Calculated properties

Compound, Space group, Case, expt., Theory, Remark, Theoretical least direct gap [eV]
Br2LaS2Sb, #14, -, -, HSEsol, -, 3.02
orthoferrite samarium ferrite, #62, -, optical gap 2.06 eV, PBE0, 4f levels left out, 4.38
β-Ga2O3, C2/m, on the r2SCAN structure, "smallest direct gap 4.9 eV (β, ARPES)", r2SCAN0, -, 5.37
Bi2Mo2O9, P21/c, -, "optical gap 2.7 eV (direct transition assumed, diffuse reflectance Tauc plot)", hybrid DFT (HSE06), -, 4.05
orthorhombic FeLuO3, #62, geometry optimized at the r²SCAN+U level, "optical gap 2.06 eV (orthorhombic perovskite, powder, direct-transition Tauc fit, UV-vis absorbance)", B3LYP, -, 3.57
helvite (Be3Mn4O12SSi3), -, -, -, HSEsol, -, 4.65
rutile NiF2, P42/mnm, -, band gap 9.0 eV, revPBE+D3, D3 may have made this false, 1.49
B3KO9Zn4, #13, with r2SCAN cell and atomic positions, -, evGW0, -, 6.40
Ag5CsTe3, #136, -, -, HSE06+D3, -, 0.56
CaTi2O4-type magnesium chromite, -, -, "MgCr2O4 (Fd-3m): optical gap 1.95 eV (nanostructure, diffuse reflectance)", r2SCAN+D4, -, 2.27
tetragonal CsAuBr3 perovskite, I4/mmm, on the r2SCAN+rVV10 structure, band gap 1.6 eV (optical measurement), r2SCANh, -, 0.79
orthorhombic bixbyite dimanganese trioxide, -, -, "Mn2O3 (ζ, perovskite, P-1): band gap 0.45 eV (direct)", PBE0, -, 3.04